With MACE-MPA-0 (machine-learned potential), we obtain for ordered Si0.5Ge2.5Sb4 (Pm, no. 6) an E_f of 0.27 eV atom⁻¹.
Calculations on TiWRu2N2 (P4mm) with DFT (LDA) yield a calculated density of 11.10 g/cm3, a mean nearest-neighbor separation of 1.993 Å, a unit-cell parameter a of 2.948 Å, a lattice parameter c of 7.951 Å and a mean first-shell distance ⟨R⟩ for the W site of 1.957 Å.
With optB88-vdW, we obtain for B-V2O5 (C2/c) a volume per atom of 10.4 Å³ per atom. In the lab, V2O5 (Pmmn) shows a volume of 12.80 Å³/atom (292 K, diffraction).
With WC, we obtain for ordered Hf0.375Ti0.625Si (Pmm2, no. 25) (under an applied pressure of 20 GPa) an average DOS within approximately ±0.4 eV of the Fermi level of 0.474 states/eV per atom.
Calculations on CrGe2O7Sr (Cmcm, no. 63) with PBE+U yield a unit-cell parameter a of 5.518 Å, a lattice parameter b of 15.69 Å and a lattice parameter c of 7.329 Å.
With DFT-PBEsol, we obtain for IrKLaO4 (I4mm, no. 107) (under biaxial strain of +1.5% in the (110) plane) a volume per atom of 13.8 Å³ per atom.
Calculations on monoclinic HfO2 (P2_1/c, no. 14) (under biaxial strain of -3% in the (001) plane) with DFT-PBEsol yield a volume per atom of 11.1 Å³ per atom. Experiment gives unstrained HfO2 (P21/c) a volume of 11.53 Å³/atom (diffraction).
Calculations on Cu3PAs (Pmm2) with WC yield an average DOS within approximately ±0.2 eV of the Fermi level of 0.482 states/eV per atom.
Calculations on Au2PbP2 (Cmcm) with DFT-PBEsol yield a volume per atom of 20.6 Å³ per atom. As measured, Au2PbP2 (Cmcm) has a volume of 20.64 Å³/atom (diffraction).
Calculations on Co2NiPtSi4 (Pm, no. 6) (uniaxial strain ∥ [010]: -1.2%) with DFT-PBEsol yield an average DOS within approximately ±0.2 eV of the Fermi level of 0.270 states/eV per atom, an E_strain of 0.585 meV per atom and a uniaxial normal stress (compression negative) of -0.889 GPa.
Calculations on Al2As2GaP (P3m1, no. 156) (uniaxial strain ∥ [0001]: +0.5%) with GLLB-SC yield a computed minimum direct energy gap of 2.360 eV.
With GFN1-xTB (tight binding), we obtain for Ge5Sn (P3m1, no. 156) a volume per atom of 25.6 Å³ per atom.
With DFT-PBE, we obtain for In2N3Y (P-3m1, no. 164) a m_e* of 0.11 m₀.
Calculations on As2MnV (P-3m1, no. 164) (using the MnVSb2 cell parameters) with DFT-PBEsol yield a net spin moment of 1.31 μ_B/atom.
Calculations on HfTiC (R3m) with SCAN yield an average DOS within approximately ±0.2 eV of the Fermi level of 0.607 states/eV per atom and a mean Fermi velocity ⟨v_F⟩ of 3.274 10⁵ m/s.
With PBE+U, we obtain for Ba4F14Ni3 (P-62m, no. 189) a unit-cell parameter a of 7.063 Å and a lattice parameter c of 7.623 Å.
Calculations on Ga2O3 (Pbcn, no. 60) with MACE-MPA-0 (machine-learned potential) yield a Voigt–Reuss–Hill shear modulus of 92.98 GPa and a Hill-averaged Young's modulus of 241.7 GPa. Measurements on Ga2O3 (β, C2/m) find a shear modulus of 88 GPa (Voigt average from measured single-crystal stiffnesses) and a Young's modulus of 228 GPa (single crystal).
With DFT-PBEsol, we obtain for HfO6PbSrTi (Pmm2, no. 25) (remark: doubtful) a m_e* of 0.77 m₀.
Calculations on Ge2Si2Ti3W (Pm, no. 6) (under biaxial strain of -2.4% in the (001) plane) with PET-OMat-S (machine-learned potential) yield an E_strain of 14.07 meV per atom and a ⟨σ_∥⟩ (tension positive) of -6.244 GPa.
With DFT-PBEsol, we obtain for C5Hf4V (R-3m, no. 166) a calculated density of 11.88 g/cm3, a mean nearest-neighbor separation of 2.248 Å, a unit-cell parameter a of 3.202 Å, a lattice parameter c of 38.96 Å and an average of the 6 shortest interatomic distances from the V site of 2.166 Å.
With DFT-PBEsol, we obtain for Laves phase Bi2Rb (using the CsBi2 cell parameters) a mean nearest-neighbor separation of 3.603 Å and an average of the 16 shortest interatomic distances from the Rb site of 4.039 Å.
With DFT-PBEsol, we obtain for ordered Sn0.25Ge0.75 (P6_3mc, no. 186) (under biaxial strain of +1% in the (0001) plane) a softest optical mode frequency at q = 0 (negative if unstable) of 37.79 1/cm.
Calculations on RbNa3O2 (P6/mmm) with DFT-PBE yield a volume per atom of 17.6 Å³ per atom.
With DFT (LDA), we obtain for a nanosheet of ordered AlSe0.5S0.5 (using the Ga2SeS cell parameters) a computed energy gap of 1.95 eV.